intermetallic TiAu3 in I4/mmm, No. 139
functional: HISS
average volume per atom: 16.8 A^3/atom

As3GaIn3Sb in Pmm2, No. 25
functional: DFT-PBEsol
average volume per atom: 28.2 A^3/atom

As2In2STe5 in R3m, No. 160
functional: BEEF-vdW
average volume per atom: 30.2 A^3/atom

AgCoSe2 (silver cobalt selenide) in I-42d, No. 122
functional: DFT (LDA)
average volume per atom: 20.2 A^3/atom

intermetallic CdIr2Sn2 in P-3m1, No. 164
functional: DFT-HSE06
average volume per atom: 19.2 A^3/atom

K4CdAs2 (potassium cadmium arsenide) in R-3m, No. 166
functional: DFT (LDA)
average volume per atom: 35.2 A^3/atom
observed: volume = 38.42 Å³/atom (diffraction)

AgBrCl3Ga in P1, No. 1, [100] axis strained uniaxially by -2%
functional: DFT-r2SCAN
average volume per atom: 29.8 A^3/atom

HgMgSe2Te2Zn2 in C2, No. 5
functional: AM05
average volume per atom: 28.8 A^3/atom

MnPbO3 (manganese lead oxide) in R-3, No. 148
functional: MACE-MPA-0 (machine-learned potential)
average volume per atom: 16.9 A^3/atom

Ba2ScO3 in Immm, -0.75% uniaxial strain along [001]
functional: DFT-r2SCAN
average volume per atom: 18.4 A^3/atom

FrCsPb2F6 (francium cesium lead fluoride) in Fm-3m, No. 225
functional: MS-PBEl
average volume per atom: 23.8 A^3/atom

HfRuFeGe (hafnium ruthenium iron germanide) in F-43m, No. 216
functional: vdW-DF2
average volume per atom: 15.5 A^3/atom

lithium ozonide (LiO3) in Imm2, No. 44
functional: BLYP
average volume per atom: 10.3 A^3/atom
observed: volume = 9.78 Å³/atom (diffraction)

IMgSbSe2 in C2/m, No. 12, [100] axis strained uniaxially by -0.8%
functional: MACE-MPA-0 (machine-learned potential)
average volume per atom: 28.8 A^3/atom

Co6Zn3Si2Ge in Cmmm
functional: MACE-MPA-0 (machine-learned potential)
average volume per atom: 11.4 A^3/atom

Al3B2NP4 in R3m
functional: DFT-PBEsol
average volume per atom: 14.6 A^3/atom

magnesium selenide (MgSe) in R3m, No. 160
functional: DFT-PBEsol
average volume per atom: 26.2 A^3/atom

Zr4N (zirconium nitride) in Cmmm, No. 65
functional: TPSS
average volume per atom: 19.4 A^3/atom

AgNi in Pm-3m
functional: r2SCAN+rVV10
average volume per atom: 13.5 A^3/atom

Y3MoO6 (yttrium molybdenum oxide) in R-3, No. 148
functional: GAM
average volume per atom: 14.6 A^3/atom

CaFe2Si2 (calcium iron silicide) in I4/mmm, No. 139, [100] axis strained uniaxially by +1%
functional: PET-OMat-S (machine-learned potential)
average volume per atom: 15.5 A^3/atom

In2Ga2Al3As7 in R3m
functional: DFT-r2SCAN
average volume per atom: 24.4 A^3/atom

Ba3AlO4F in I4/mcm
functional: DFT-PBEsol
average volume per atom: 16.3 A^3/atom

intermetallic HfMnPt2 in I4/mmm, No. 139
functional: HSE12s
average volume per atom: 16.6 A^3/atom